DFT results

DFT (r2SCAN) run on tetragonal CuRbO (I4/mmm) finished: volume per atom = 21.8 Å³/atom; vs measured: volume = 22.04 Å³/atom (diffraction)
DFT (r2SCAN) run on FeZrF6 (C2/m) finished: volume per atom = 16.1 Å³/atom
r2SCAN+rVV10 run on orthorhombic AuCs₆SbTe (P2₁2₁2₁) finished: volume per atom = 48.5 Å³/atom
hybrid DFT (HSE06) run on orthorhombic LuLiO₂ (Pbca) finished: volume per atom = 11.7 Å³/atom
DFT (r2SCAN) run on rhombohedral Os₁₁W₄Gd₄ (R3̄m) finished: volume per atom = 17.0 Å³/atom
DFT (r2SCAN) run on Ba5NiZn2 (Fmmm) finished: volume per atom = 38.9 Å³/atom
DFT-PBE run on monoclinic FeCuF₅ (C2/c) finished: volume per atom = 19.0 Å³/atom
DFT (r2SCAN) run on rhombohedral Mo₄W₂Ti₃C₉ (R3̄m) finished: volume per atom = 10.2 Å³/atom
r2SCANh run on tetragonal CaCsSb (P4/nmm) finished: volume per atom = 43.6 Å³/atom
DFT-PBE run on orthorhombic Zn₂Gd (Imma) finished: volume per atom = 20.6 Å³/atom
DFT (r2SCAN) run on monoclinic CoSc₂Si₂ (C2/m) finished: volume per atom = 16.1 Å³/atom
r2SCAN+rVV10 run on rhombohedral chromium silicon telluride (CrSiTe₃) (R3̄) finished: volume per atom = 27.9 Å³/atom
DFT (r2SCAN) run on cubic WBiBaCsO₆ (F4̄3m) finished: volume per atom = 15.8 Å³/atom
DFT (r2SCAN) run on monoclinic Cu₂O₅Se (C2/m) finished: volume per atom = 12.6 Å³/atom
r2SCAN+rVV10 run on trigonal V₂Nb₄K₂Rb₂O₁₇ (P3̄m1) finished: volume per atom = 14.5 Å³/atom
HSE06+D3 run on monoclinic TcRuI₄Cl₂ (C2/m) finished: volume per atom = 29.2 Å³/atom
r2SCAN+U run on orthorhombic cobalt metagermanate (CoGeO₃) (Fdd2) finished: volume per atom = 10.5 Å³/atom; vs measured: CoGeO3 (C2/c): volume = 11.11 Å³/atom (diffraction)
DFT (r2SCAN) run on cubic nickel trialuminide (NiAl₃) (Fm3̄m) finished: volume per atom = 13.8 Å³/atom
r2SCAN+rVV10 run on CsThICl3F (Pnma) finished: volume per atom = 36.9 Å³/atom
r2SCAN+U run on NiFeSiO4 (Imma) finished: volume per atom = 9.7 Å³/atom
DFT (r2SCAN) run on Fe5O8 (R-3m) finished: volume per atom = 10.7 Å³/atom
DFT-PBE run on rhombohedral Sc₄Sr₃O₉ (R3) finished: volume per atom = 14.0 Å³/atom
DFT-PBE run on tetragonal OsTa (P4/mmm) finished: volume per atom = 16.2 Å³/atom
DFT (r2SCAN) run on hexagonal MoTaTiB₆ (P6̄m2) finished: volume per atom = 8.8 Å³/atom